Calculated properties

Al₃Gd₂Ge₄ [Cmce] | DFT-r2SCAN | gadolinium site moment 7.09 Bohr magnetons
KZnBP2O8 [C2/c] | DFT-r2SCAN | 11 component of the elastic stiffness tensor in Voigt notation 60.5 GPa | 12 component of the elastic stiffness tensor in Voigt notation -0.9 GPa | 13 component of the elastic stiffness tensor in Voigt notation 25.8 GPa | 22 component of the elastic stiffness tensor in Voigt notation 114 GPa | 23 component of the elastic stiffness tensor in Voigt notation 46.9 GPa | 33 component of the elastic stiffness tensor in Voigt notation 86.2 GPa
germanium(II) selenide [R3m] | DFT-r2SCAN | V/N 23.8 Å3/atom; vs measured: GeSe (Pnma): volume = 22.91 Å³/atom (diffraction)
VFe₂S₄ [Cm] | DFT-r2SCAN | net magnetic moment μ 0.00 μ_B/atom
Hg₂KRbAs₂ [P3̄m1] | r2SCAN+rVV10 | total DOS at the Fermi energy calculated with SOC 0.016 per eV per atom
CuGaGe13Si17 [Pm] | DFT-HSE06 | calculated band-gap energy 0.00 eV
ZrSc [C2/m] | DFT-r2SCAN | intensity reflection coefficient at 450 nm 59 % | intensity reflection coefficient at 550 nm 58 % | intensity reflection coefficient at 633 nm 57 % | intensity reflection coefficient at 650 nm 56 %
Na3Ce2USe6 [C2/m] | r2SCAN+rVV10 shifted to the HSE06 gap | calculated onset–gap separation (E_onset − E_gap) 0.05 eV | photon energy hν at the 10 per micron onset of direct absorption 1.42 eV | direct optical absorption coefficient α at λ = 589 nm 6.3 per μm | ideal solar cell efficiency for a 0.5 μm thick absorber with direct absorption only 30.5 %
Fe5Ga3Si2 [Cmcm] | DFT-r2SCAN | per-atom electron population of the occupied Si(3p) states 3.0 | occupied Si 3p band center relative to the Fermi level -4.31 eV
Sn₄Ag₄Sr₃ [Immm] | DFT-r2SCAN | mean Bader effective charge QB of Sr 1.42 e | mean Bader effective charge QB of Ag -0.57 e | mean Bader effective charge QB of Sn -0.50 e
Fe5Co3 [Im-3m] | DFT-r2SCAN | unscreened Drude plasma energy 6.07 eV | lowest plasmon excitation energy 6.96 eV | −Re(ε)/Im(ε) at a wavelength of 633 nm 0.03 | solar absorptance at zero transmittance 38 % | luminous transmittance T_lum for a 10 nm thin film 24 % | mean imaginary part of the interband dielectric function from 800 to 2500 nm 29
C₁₆H₈F₄N₂ [C2/c] | r2SCAN+rVV10 | energy offset between the first and second valence bands 0.00 eV
Ba3CrS5 [P63/mcm] | DFT-r2SCAN | mean Bader effective charge QB of Ba 1.46 e | mean Bader effective charge QB of Cr 1.40 e | mean Bader effective charge QB of S -1.16 e
Ag₂YSr [Amm2] | DFT-r2SCAN | mean Bader effective charge QB of Sr 1.29 e | mean Bader effective charge QB of Y 1.51 e | mean Bader effective charge QB of Ag -1.40 e
NH4V3O7 [P-1] | r2SCAN+U+rVV10 | bulk elastic modulus 79 GPa
Ga₂CoTi₈ [Immm] | DFT-r2SCAN | V/N 16.2 Å3/atom